DFT results

rhombohedral Ta$_{2}$AlC in R3m by DFT-PBEsol -> (ρλ)_avg over directions 13.19 10⁻¹⁶ Ω m², ρλ perpendicular to the c-axis 9.687 10⁻¹⁶ Ω m², bulk resistivity × MFP, c direction 47.81 10⁻¹⁶ Ω m², Poisson's ratio (Voigt–Reuss–Hill average) 0.239, polycrystalline P-wave velocity 5.681 km/s, S-wave velocity of the polycrystalline material 3.328 km/s; vs expt.: Ta2AlC (211 MAX phase, P63/mmc): Poisson's ratio = 0.2, longitudinal speed of sound = 5350 m/s, transverse speed of sound = 3250 m/s
tetragonal BaBiO$_{2}$I in I4mm by r2SCAN+D4 -> ΔE$_{f}$ -2.0 eV/atom
orthorhombic strontium orthogermanate in Ama2 by DFT-r2SCAN -> energy difference ΔE with respect to the P21/c phase 57.79 meV atom⁻¹
rhombohedral Sr$_{2}$MgN$_{6}$C$_{6}$O$_{6}$ in R$\bar{3}$ by r2SCAN+D3(BJ)-ATM -> low-frequency dielectric constant 8
orthorhombic NbRuIrCo in Pmmm, biaxially strained by -1.6% in the (001) plane by DFT-HSE06 (remark: without LO-TO splitting) -> highest-frequency Γ mode without LO–TO splitting 238 cm-1
orthorhombic Li$_{3}$Ti$_{3}$Ir$_{3}$SnSi$_{2}$ in Imm2, biaxially strained by +0.75% in the (100) plane by DFT-PBEsol (remark: without LO-TO splitting) -> highest-frequency Γ mode without LO–TO splitting 483 cm-1
tetragonal LuScAs$_{2}$O$_{8}$ in I$\bar{4}$ by Hartree-Fock -> theoretical E$_{g}$ 15.9 eV
monoclinic CdSn$_{2}$I$_{6}$ in C2/m, under uniaxial strain of +0.5% in the [100] direction by r2SCAN+rVV10 -> V/N 39 Å^3/atom
cubic Cu$_{3}$SbS$_{4}$ in P$\bar{4}$3m by DFT-r2SCAN -> ΔE$_{f}$ -0.3 eV/atom; vs expt.: Cu3SbS4 (I-42m): formation enthalpy = -248 kJ/mol (powder, 298 K, EMF)
Mg2SnSiAs4 in I-4 by DFT (LDA) -> V/N 25 Å^3/atom
triclinic W$_{4}$Nb in P$\bar{1}$ by r2SCAN+SOC -> V/N 16 Å^3/atom
trigonal In$_{2}$Te in P$\bar{3}$m1 by WC -> N(E) within ~0.2 eV of E$_{F}$ 0.311 states/eV per atom
Li2ZrI6 in R-3 by DFT (LDA) -> theoretical E$_{g}$ (direct) 1.748 eV
rhombohedral Pb$_{3}$SnS$_{2}$Se$_{2}$ in R$\bar{3}$m by DFT-r2SCAN -> softest optical mode frequency at q = 0 (negative if unstable) -49.54 cm-1
Na2InAlSe2S2 in C2 by r2SCAN+SOC -> average electron effective mass 0.30 m_e
orthorhombic potassium niobium oxide in Amm2, biaxially strained by -2.4% in the (001) plane by DFT-r2SCAN -> energy relative to the unstrained structure 16.76 meV atom⁻¹, average in-plane stress (tensile positive) -8.790 GPa
Ti2AlN in P63/mmc by DFT-r2SCAN -> V/N 13 Å^3/atom
bulk Janus 3R-MoSSe, biaxially strained by +1.5% in the (0001) plane by HSE06+D3(BJ) -> theoretical E$_{g}$ (direct) 1.852 eV
rhombohedral In$_{6}$AlP$_{5}$As$_{2}$ in R3m by DFT-r2SCAN -> unit-cell edge length a 4.174 angstrom, c lattice constant 71.56 angstrom, ρ$_{calc}$ 4.709 g cm⁻³, mean nearest-neighbour (NN) spacing 2.528 angstrom
tetragonal Nb$_{3}$Rh$_{2}$Pt in P4/mmm by SevenNet-0 (machine-learned potential) -> stiffness matrix element C44 70.89 GPa, Poisson's ratio (Voigt–Reuss–Hill average) 0.408, polycrystalline P-wave velocity 4.997 km/s, S-wave velocity of the polycrystalline material 1.971 km/s, elastic-constant Debye temperature T$_{D}$ 262.4 K
tetragonal ordered Al$_{0.8}$In$_{0.2}$P$_{0.8}$Sb$_{0.2}$ in I$\bar{4}$ by SCAN (remark: doubtful: it includes the strain energy of another functional's geometry) -> E$_{mix}$ (ref. In$_{5}$P$_{4}$Sb and Al$_{5}$P$_{4}$Sb, both I$\bar{4}$) 4.448 meV atom⁻¹
tetragonal TiIrRhIn in I$\bar{4}$m2, biaxially strained by +0.5% in the (001) plane by DFT-PBEsol -> softest optical mode frequency at q = 0 (negative if unstable) 137.8 cm-1
tetragonal ordered In$_{0.4}$Ga$_{0.2}$Al$_{0.4}$P in I$\bar{4}$m2, under +1.5% shear between [110] and [001] by DFT-r2SCAN -> low-frequency dielectric constant 11
CdScGaSe2Te2 in C2 by MACE-MPA-0 (machine-learned potential) -> bulk modulus B$_{0}$ 23 GPa
cubic Al$_{4}$P$_{3}$N in P$\bar{4}$3m by DFT (LDA) -> bulk modulus B$_{0}$ 106 GPa
Hf4BN3 in Pm-3m by DFT-r2SCAN -> bulk modulus B$_{0}$ 259 GPa
K4SnGeSe2Te2 in Pm by HISS -> theoretical E$_{g}$ 1.5 eV
trigonal ordered Sc$_{0.5}$Al$_{0.5}$N in P3m1, under uniaxial strain of -1.5% in the [11$\bar{2}$0] direction by PET-MAD-S 1.6 (machine-learned potential) -> average lattice thermal conductivity at 300 K 65.80 W/(m K), phonon thermal conductivity perpendicular to the c-axis at 300 K 72.39 W/(m K), κ$_{L}$ along the c axis at 300 K 52.63 W/(m K), orientation-averaged phonon thermal conductivity at 300 K for isotopically pure material 65.83 W/(m K)
orthorhombic Y$_{2}$ZnSi in Amm2 by PET-MAD-S 1.6 (machine-learned potential) -> bulk modulus B$_{0}$ 64 GPa
tetragonal ScZrIn in I4mm by r2SCAN+SOC -> V/N 23 Å^3/atom
Zr3Pt2PdZn3 in P-62m by OFR2 (remark: doubtful: it includes the strain energy of another functional's geometry) -> ΔE$_{f}$ -0.8 eV/atom
orthorhombic ordered Ta$_{0.5}$Nb$_{0.5}$N in Pmma by PET-OMat-S (machine-learned potential) -> softest optical mode frequency at q = 0 (negative if unstable) 138.1 cm-1